Simulation summary

Measurements on KF (Fm-3m) find a volume of 19.11 Å³/atom (diffraction).
Task: estimate the SevenNet-0 (machine-learned potential) result for KF (space group Fm3̄m, no. 225).
Answer: mean atomic volume 19.9 Å^3/atom